Task: estimate the DFT (r2SCAN) result for CaYZn$_{10}$ (space group Pmmm).
Answer: volume 16.8 Å³ per atom

Q: What does DFT (r2SCAN) give for ScRuIn (space group I4mm)?
A: The volume is 18.1 Å³ per atom.

In the lab, C8H6Cl4CuN4 (P21/c) shows a volume of 12.70 Å³/atom (123 K, diffraction).
Q: What does r²SCAN+rVV10 give for C$_{8}$H$_{6}$Cl$_{4}$CuN$_{4}$ (space group P2$_{1}$/c)?
A: The volume is 12.3 Å³ per atom.

Q: What does DFT (r2SCAN) give for CuRhS$_{2}$ (space group P2$_{1}$/m)?
A: The volume is 18.0 Å³ per atom.

Task: estimate the r²SCAN+rVV10 result for Zr(NH2)2F2 (space group C2/m).
Answer: volume 9.9 Å³ per atom

Task: estimate the DFT (r2SCAN) result for MgNbCoIr (space group F-43m).
Answer: volume 14.9 Å³ per atom

Q: What does r²SCAN+rVV10 give for In$_{2}$NpI$_{4}$Br$_{2}$ (space group C2/m)?
A: The volume is 39.7 Å³ per atom.

Task: estimate the r²SCAN+rVV10 result for LiAuBr2 (space group R-3m).
Answer: volume 25.1 Å³ per atom

Task: estimate the DFT (r2SCAN) result for Mg4Al3 (space group P6/mmm).
Answer: volume 19.9 Å³ per atom

Q: What does r²SCAN+U give for Rb$_{3}$PbMn$_{2}$F$_{9}$ (space group P-3m1)?
A: The volume is 17.3 Å³ per atom.

Task: estimate the DFT (r2SCAN) result for ZrRh$_{5}$Ga$_{4}$ (space group P4/mmm).
Answer: volume 14.3 Å³ per atom

Task: estimate the DFT (r2SCAN) result for Mg$_{3}$AgSn$_{2}$ (space group P4/mmm).
Answer: volume 21.7 Å³ per atom

Task: estimate the DFT (r2SCAN) result for Y$_{2}$Mo$_{4}$Ga$_{3}$C$_{3}$ (space group C2/c).
Answer: volume 14.8 Å³ per atom

Task: estimate the r²SCAN+U result for In$_{2}$CrWO$_{8}$ (space group Cmmm).
Answer: volume 11.7 Å³ per atom

Task: estimate the DFT (r2SCAN) result for Ca$_{2}$TiPt$_{3}$Ge$_{4}$ (space group P-4m2).
Answer: volume 18.9 Å³ per atom

Task: estimate the DFT (r2SCAN) result for Ta$_{2}$VPt$_{3}$ (space group Pmma).
Answer: volume 15.6 Å³ per atom